First-principles data

According to SevenNet-l3i5 (machine-learned potential), the Ca_Sr defect in ZrSrPI (R3m) (1 in 7) has an energy of substitution of 0.00 eV.

At the HSE06 hybrid DFT level, the (100) Pd3Pt4Ir surface (I4/mmm) (5.8 Å film) (remark: doubtful) shows a DOS near E_F (about ±0.2 eV) of 1.015 states/eV per atom.

At the Hartree-Fock level, Ca substituting for Na (site 1 of 2) in Na2InRhO4 (P2/m) (1 in 8) shows a net magnetic moment of the simulation cell (spin only) of 1 μB and a largest on-site spin moment of 0.838 μB.

According to r2SCAN meta-GGA, the (100) CdS surface (P4_2/mnm) (10.6 Å film) has a specific surface energy of 0.31 J/m².

According to PET-MAD-S 1.6 (machine-learned potential), Mo3PtSe3STe4 (Cm) has an atomic volume of 23.1 Å3/atom.

According to r2SCAN+D4, Cd2Zn3S2Se3 (R3m) has a reciprocal of the direction-averaged inverse hole effective mass of 0.410 m_0.

According to HSE06+D3(BJ), a 2D sheet of WSSe (Pmma) (1 layer) has a calculated band gap E_g of 2.13 eV. In the lab, WSSe (P3m1) shows an optical gap of 1.84 eV (film, 1 layer, photoluminescence band centre).

According to PET-OMat-S (machine-learned potential), Ti4Mn2Rh4Au2AlGa3 (Fmm2) has an atomic volume of 14.5 Å3/atom.

At the HSE06 hybrid DFT level, the (110) surface of Ir3Rh2 (I4/mmm) (7.6 Å film) (remark: doubtful: it includes the strain energy of another functional's geometry) shows a specific surface energy of 3.24 J/m².

At the r2SCAN+D3(BJ) level, the V_Ta^0 defect in TaLi6KO6 (R-3m) (56-atom cell) shows a calculated maximum gap around the Fermi energy of 3.674 eV and a calculated HOMO-LUMO gap of 0.783 eV.

At the r2SCAN meta-GGA level, the (11-20) surface of NaLuPo2 (R-3m) (4.4 Å film) shows a valence band maximum below the vacuum level of 5.29 eV.

At the PET-OMat-S (machine-learned potential) level, GaTi2N (R3m) shows a stiffness matrix element C44 of 100.7 GPa, a polycrystalline Poisson's ratio ν (Hill average) of 0.234, a longitudinal sound velocity v_l (polycrystalline) of 6.993 km s⁻¹, a transverse elastic wave velocity in the polycrystal of 4.119 km s⁻¹ and an elastic-constant Debye temperature T_D of 575.3 K.